DFT results

r²SCAN run on GaAlP2 (P3m1), -0.5% uniaxial strain along [0001] finished: V/N = 20 Å³/atom
PW91 run on Pt2PdNiSi4 (Pm) finished: DOS within ~0.2 eV of EF = 0.261 states/eV per atom
GFN1-xTB (tight binding) run on AlGa3O6 (Cm), +2% uniaxial strain along [001] finished: V/N = 11 Å³/atom
GGA-PBE run on gallium vanadium oxide GaVO4 (Cmmm) finished: theoretical density = 4.992 g cm⁻³, mean nearest-neighbor separation = 1.895 Å, a = 6.357 Å, lattice parameter b = 6.704 Å, cell parameter along the c axis = 2.883 Å, average of the 6 shortest interatomic distances from the Ga site = 2.000 Å
GGA-PBE run on ordered Sc0.5Ga0.5N (R3m), same cell size and shape as ScInN2 finished: softest optical mode frequency at q = 0 (negative if unstable) = 134.8 cm-1, ⟨ε∞⟩ = 7.484, zero-frequency electronic refractive index (directional average) = 2.736
GGA-PBE run on cerium tin oxide Ce3SnO8 (P4/mmm) finished: CBM effective mass = 0.48 m0
LDA run on TaMo3 (Cmmm) finished: formation energy = -0.1 eV atom⁻¹
GGA-PBEsol run on KZn2Ga intermetallic (F-43m) finished: softest optical mode frequency at q = 0 (negative if unstable) = 73.06 cm-1
SevenNet-l3i5 (machine-learned potential) run on cubic perovskite AlYO3 finished: softest optical mode frequency at q = 0 (negative if unstable) = -87.79 cm-1
LDA run on Al3P2As (P3m1) finished: harmonic average of the effective mass of holes over crystal directions = 0.307 m0, shear modulus (VRH average) = 44.92 GPa, Young's modulus E in the Hill approximation = 114.5 GPa, C11 = 153.6 GPa, C12 = 54.96 GPa
RPBE run on SbTaF8 (Cmmm) (remark: doubtful: it includes the strain energy of another functional's geometry) finished: formation energy = -2.6 eV atom⁻¹
GGA-PBE run on Ruddlesden–Popper Nb2SrLi2O7 (I4/mmm), under uniaxial strain of +0.5% in the [001] direction finished: a = 3.975 Å, cell parameter along the c axis = 18.41 Å, theoretical density = 4.557 g cm⁻³, mean nearest-neighbor separation = 2.046 Å, minimum first-shell coordination distance d_min of Li = 2.078 Å, longest Li bond length in the first coordination shell = 2.078 Å; vs measured: unstrained Nb2SrLi2O7 (I4/mmm): a = 3.958, c = 18.011 Å (diffraction)
WC run on gadolinium palladium phosphide GdPd2P2 (I4/mmm), same cell size and shape as CaPd2P2 finished: computed bandgap = 0.0 eV
B3LYP run on scandium niobium oxide ScNbO4 (P-4m2) finished: computed bandgap = 3.6 eV; vs measured: ScNbO4 (P2/c): optical gap 4.8 eV (from a fit with excitons, not a Tauc plot, at room temperature, by diffuse reflectance, on a powder)
optB86b-vdW run on cristobalite-type BAsO4 (I-4) finished: computed bandgap = 4.3 eV
GGA-PBE run on ordered GaP0.5Sb0.5 (P3m1), same cell size and shape as In2PSb finished: B0 = 16 GPa